Simulation summary

Calculations on EuHfRh2 (P4/mmm) with r2SCAN yield a europium site moment of 6.80 μB and a rhodium site moment of -0.11 μB.
Calculations on W₄MoCr (P4/mmm) with r2SCAN yield a calculated VBM–CBM gap of 0.00 eV.
Calculations on V₄GeAsN₂ (P-6m2) with r2SCAN yield a V-3d N(EF) per eV per V atom of 1.05, a Ge-4s N(EF) per eV per Ge atom of 0.011, a Ge-4p N(EF) per eV per Ge atom of 0.16, an As-4s N(EF) per eV per As atom of 0.011, an As-4p N(EF) per eV per As atom of 0.15 and a N-2p N(EF) per eV per N atom of 0.11.
Calculations on BaMnF₅ (C2/c) with r2SCAN+U yield an atomic volume of 14.4 A^3/atom. Experimentally, BaMnF5 (P212121) has a volume of 14.30 Å³/atom (diffraction).
Calculations on ZnSe (R3m) with r2SCAN yield an energy above the convex hull of 0.0 meV/atom, a cohesive energy of 2.85 eV atom⁻¹ and a density of 5.27 g/cm3. In the lab, ZnSe (F-43m) shows a cohesive energy of 2.58 eV per atom (heats of formation) and a density of 5.263 g/cm³.
Calculations on Co₂RhPt (P4/mmm) with r2SCAN yield a spontaneous magnetization of 1.22 T and a spin polarization P at the Fermi energy of -55 %.
Calculations on Co(O2)F2 (P2/c) with r2SCAN+U+rVV10 yield a hole effective mass along the c axis of 15 m_0.
Calculations on Li₂PuAsN (I4/mcm) with r2SCAN yield a mean Bader atomic volume of lithium of 3.5 Å^3, a mean Bader atomic volume of plutonium of 19.6 Å^3, a mean Bader atomic volume of arsenic of 34.0 Å^3 and a mean Bader atomic volume of nitrogen of 17.7 Å^3.
Calculations on C₆H₁₈B₁₀O₂ (P-1) with r2SCAN+rVV10 yield a bulk modulus B of 11 GPa.
With r2SCAN, we obtain for ScIr₄B₄ (P4₂/nmc) a CIE 1976 lightness of 77, a CIE 1976 a* coordinate of 0.00, a b* coordinate in CIELAB colour space of -2 and a chroma C* of 2.
With r2SCAN, we obtain for WRhPt6 (I4/mmm) an unscreened Drude plasma frequency ħω_p of 4.27 eV, a minimum Drude plasma frequency over polarization directions of 3.62 eV, a plasmonic quality factor −ε1/ε2 at 633 nm of 0.46, a solar absorptance at zero transmittance of 28 %, a light transmittance τv of a 10 nm layer of 12 % and a width of the hyperbolic frequency range of 0.00 eV.
Calculations on CsTiF5 (Immm) with r2SCAN yield a shortest Ti–F bond length of 1.83 Å and a shortest Cs–F bond length of 2.94 Å.
Calculations on CsCu₃O₂ (P-3m1) with HSE06 yield a calculated VBM–CBM gap of 2.79 eV.
Calculations on HfCuGe (Pnma) with r2SCAN yield an unscreened Drude plasma frequency ħω_p of 3.28 eV, a minimum Drude plasma frequency over polarization directions of 2.96 eV, a lowest plasmon frequency of 18.13 eV, a solar absorptance at zero transmittance of 49 %, a light transmittance τv of a 10 nm layer of 22 % and a width of the hyperbolic frequency range of 0.00 eV.
With r2SCAN+rVV10, we obtain for KAgUS₃ (Cmcm) a spontaneous magnetization of 0.16 T.
Calculations on Ti₄Fe₃Ni (Pmmm) with r2SCAN yield a nickel site moment of 0.44 μB.
With r2SCAN, we obtain for ScTaCoRu (P4mm) a Co-projected spin moment magnitude from a calculation with spin-orbit coupling of 1.45 μB and a total ms (with SOC) of 1.10 μB per formula unit.
Calculations on C₂H₁₈CdN₂O₁₂S₂ (P-1) with HSE06 yield a calculated VBM–CBM gap of 6.71 eV.
With r2SCAN, we obtain for Zr₂PtN (Cmcm) a Zr-4d N(EF) per eV per Zr atom of 0.89, a Pt-5d N(EF) per eV per Pt atom of 0.36 and a N-2p N(EF) per eV per N atom of 0.13.
With r2SCAN, we obtain for CeNiSi (I4₁md) an E_form of -0.74 eV atom⁻¹.
With r2SCAN+U shifted to the HSE06 gap, we obtain for K4Fe2O5 (P21/c) a refractive index at 589 nm for light polarized nearly perpendicular to the ab plane of 1.79, a 589 nm refractive index along an indicatrix axis inclined at 3° to a of 1.83 and a n (E ∥ b, λ = 589 nm) of 1.84.
With r2SCAN+rVV10, we obtain for CsScThSe5 (Cmcm) a Vzz(Cs) of 4.41 ×10²¹ V/m², a cesium electric field gradient (EFG) asymmetry parameter of 0.19, a size of the Cs NMR quadrupolar coupling CQ of 0.365 MHz, a max. NQR freq. (Cs) of 0.078 MHz, a Vzz(Sc) of 1.47 ×10²¹ V/m² and a scandium electric field gradient (EFG) asymmetry parameter of 0.84.
With r2SCAN+rVV10, we obtain for Rb₂PbHg₂Te₄ (C2/m) a density-of-states mass of conduction electrons of 0.72 m_0, a 300 K effective density of conduction-band states NC of 1.5e+19 per cm³, an energy difference between the first and second conduction bands of 0.36 eV, a hole effective mass of 0.76 m_0, a mh* (DOS) of 2.5 m_0 and a valence band effective density of states Nv at room temperature of 9.8e+19 per cm³.
With r2SCAN, we obtain for La2Mg12Ag5 (R-3m) an interband contribution to ε2 at 0.5 eV of 120, an interband contribution to ε2 at 0.75 eV of 69, an interband contribution to ε2 at 1 eV of 37, an interband contribution to ε2 at 1.25 eV of 23, an interband contribution to ε2 at 1.5 eV of 23 and an interband contribution to ε2 at 2 eV of 15.